DFT-PBEsol run on trigonal Nb6WC2O5 (P3m1, trigonal), on the lattice of Nb6WC2N5 finished: average DOS within approximately ±0.4 eV of the Fermi level = 0.412 states/eV per atom
MACE-MPA-0 (machine-learned potential) run on hexagonal NbCu (P-6m2, hexagonal) finished: frequency of the lowest Γ-point optical mode (negative values denote imaginary frequencies) = 75.71 cm⁻¹
DFT-PBEsol run on ω-Zr finished: Debye temperature ΘD from the average sound velocity = 297.5 K; vs measured: Debye temperature 306.1 K (polycrystal, from elastic constants, from ultrasonic speeds at about 7-11 GPa)
DFT-PBE run on cubic CaRuO3, on the lattice of SrRuO3 (remark: doubtful) finished: net magnetic moment μ = 0.40 μ_B/atom
DFT-r2SCAN run on Al4C2Sn (R3m) finished: average DOS within approximately ±0.2 eV of the Fermi level = 0.224 states/eV per atom
DFT-PBE run on rhombohedral ordered Ge1.5Si1.5N4 (R-3m, rhombohedral), +1.5% biaxial strain in the (0001) plane finished: lattice parameter a = 5.790 angstrom, unit-cell parameter c = 13.91 angstrom, crystallographic density Dx = 5.111 g/cm³, average nearest-neighbour interatomic distance = 1.869 angstrom, shortest bond length from N to its first coordination sphere = 1.791 angstrom, longest N–neighbour distance in the first coordination sphere = 2.016 angstrom
DFT-HSE06 run on ReNbS2Te2, 2D slab, +1.2% biaxial strain in its plane (remark: doubtful) finished: ionization potential = 4.72 eV
MACE-MPA-0 (machine-learned potential) run on FeNiB2 (I41md) finished: configurational energy (I-4m2 ordering taken as zero) = 26.05 meV/atom